{"compound": "Bi₂GeN₂O₂", "space_group": "P3̄m1", "method": "PBEsol", "harmonic average of the effective mass of holes over crystal directions [m0]": 0.984, "optical transition energy (median) [eV]": 4.078}
{"compound": "Ge₃SSe₃Te₂", "space_group": "P3m1", "method": "N12-SX", "calculated energy gap [eV]": 0.0}
{"compound": "Sn₄S₄Se₃Te", "space_group": "P3m1", "method": "r2SCAN+D3(BJ)", "ρ [g/cm^3]": 5.286, "nearest-neighbor distance averaged over all atoms [Å]": 2.659, "cell parameter a [Å]": 3.768, "unit-cell parameter c [Å]": 24.72, "average distance from the Sn site to its 6 nearest neighbors [Å]": 2.674}
{"compound": "Nb-Al-Co-Mo compound Nb₈AlCo₃Mo₄", "space_group": "Pm3̄m", "method": "LDA", "net magnetic moment μ [Bohr magnetons per atom]": 0.1}
{"compound": "thallium lead molybdenum oxide (Tl₂PbMo₂O₈)", "space_group": "R3̄m", "method": "MACE-MPA-0 (machine-learned potential)", "elastic stiffness c11 [GPa]": 31.49, "elastic stiffness c12 [GPa]": 39.12, "elastic stiffness c13 [GPa]": 18.08, "elastic stiffness c33 [GPa]": 45.06, "elastic stiffness c44 [GPa]": -8.52}
{"compound": "scandium magnesium zinc oxide (Sc₆MgZnO₂)", "space_group": "Fm3̄m", "system": "+0.8% biaxial strain in the (110) plane", "method": "r2SCAN", "atomic volume [Å³/atom]": 17}
{"compound": "C₅H₆N₂O₅", "space_group": "P1̄", "method": "LDA", "remark": "doubtful: it includes the strain energy of another functional's geometry", "formation energy from the elements [eV per atom]": -0.9}
{"compound": "C40 VSi2", "space_group": "P6422", "method": "r2SCAN+SOC", "density of states within about 0.2 eV of the Fermi energy [states/eV per atom]": 0.544}
{"compound": "In₄GaB₂P₇", "space_group": "Imm2", "method": "r2SCAN", "photon energy at which the absorption coefficient reaches 10 μm⁻¹ [eV]": 2.354, "reflectance (589 nm) [%]": 34.26, "n at 589 nm": 3.797, "imaginary part of the refractive index at 589 nm": 0.306, "n at 193 nm": 1.480, "imaginary part of the refractive index at 193 nm": 2.756}
{"compound": "orthorhombic tin monoselenide", "space_group": "Pnma", "system": "+1.12% shear strain between [010] and [001]", "method": "OFR2", "calculated energy gap [eV]": 0.8, "experimental value": "unstrained SnSe (B29, Pnma): band gap 0.88 eV"}
{"compound": "NaClF₆", "space_group": "R3̄", "method": "PBEsol", "formation energy from the elements [eV per atom]": -1.2}
{"compound": "Rh-Pt-Ni compound Rh₅PtNi₄", "space_group": "P3m1", "system": "-2.4% uniaxial strain along [0001]", "method": "PBEsol", "mean transverse normal strain [%]": 0.731}
{"compound": "indium gallium aluminum phosphide (In₃Ga₂AlP₆)", "space_group": "Pm", "system": "at 1.5 GPa", "method": "r2SCAN", "first-shell In bond distance (max.) [Å]": 2.555, "volumetric strain [%]": -1.855}
{"compound": "sodium octafluorotantalate", "space_group": "C2/c", "system": "-2% biaxial strain in the (100) plane", "method": "r2SCAN", "cell parameter a [Å]": 11.50, "b-axis lattice constant [Å]": 5.209, "unit-cell parameter c [Å]": 10.84, "ρ [g/cm^3]": 4.723, "nearest-neighbor distance averaged over all atoms [Å]": 2.060, "shortest F–neighbor distance in the first coordination shell [Å]": 1.978, "experimental value": "Na3TaF8 (C2/c): a = 11.52, b = 5.38, c = 11.21 Å (X-ray diffraction, on the paper's own axes)"}
{"compound": "Cd4STe3", "space_group": "P3m1", "method": "HSE12", "calculated energy gap [eV]": 1.4}
{"compound": "Fe-Pt-Pd-Ni compound Fe₃PtPd₂Ni₂", "space_group": "Amm2", "system": "+1% biaxial strain in the (010) plane", "method": "PBEsol", "atomic volume [Å³/atom]": 13}
{"compound": "magnesium cadmium zinc oxide (MgCd₂Zn₂O₅)", "space_group": "I4̄m2", "system": "+1.6% biaxial strain in the (001) plane", "method": "HSE06", "calculated energy gap [eV]": 2.0}
{"compound": "HfTiSe₂Te₂", "space_group": "Cm", "method": "rVV10", "atomic volume [Å³/atom]": 27}
{"compound": "Ba2UP2O10", "space_group": "C2/m", "system": "+2.25% biaxial strain in the (100) plane", "method": "r2SCAN+D3(BJ)-ATM", "calculated smallest direct gap [eV]": 2.514}
{"compound": "Cu3PS4", "space_group": "P-43m", "method": "PBEsol", "polycrystalline longitudinal sound velocity [km/s]": 5.688, "speed of sound (shear waves, polycrystal) [km/s]": 2.785, "θ_D^el [K]": 364.1}
{"compound": "manganese niobium selenide (MnNbSe₃)", "space_group": "P2₁/m", "system": "on the lattice of MnVSe3", "method": "rVV10", "nearest-neighbor distance averaged over all atoms [Å]": 2.514, "average distance from the Nb site to its 7 nearest neighbors [Å]": 2.706}
{"compound": "cobalt nickel nitride (Co₄Ni₄N)", "space_group": "I4/mmm", "system": "+3.6% uniaxial strain along [001]", "method": "r2SCAN", "density of states within about 0.2 eV of the Fermi energy [states/eV per atom]": 0.861, "near-E_F spin polarization [%]": -72.38, "maximum local spin moment [μB]": 1.740}
{"compound": "chromium iron gallium nitride (Cr₂FeGaN)", "space_group": "P4/mmm", "method": "PBEsol+DMFT", "highest long-lived on-site d-electron moment in the paramagnetic (PM) phase [μB]": 1.052, "highest instantaneous on-site magnetic moment of the d electrons [μB]": 2.136, "QP mass enhancement": 2.462}
{"compound": "BaRa₂In₃Si₃H₃", "space_group": "R3", "method": "PET-MAD-S 1.6 (machine-learned potential)", "formation energy from the elements [eV per atom]": -0.4}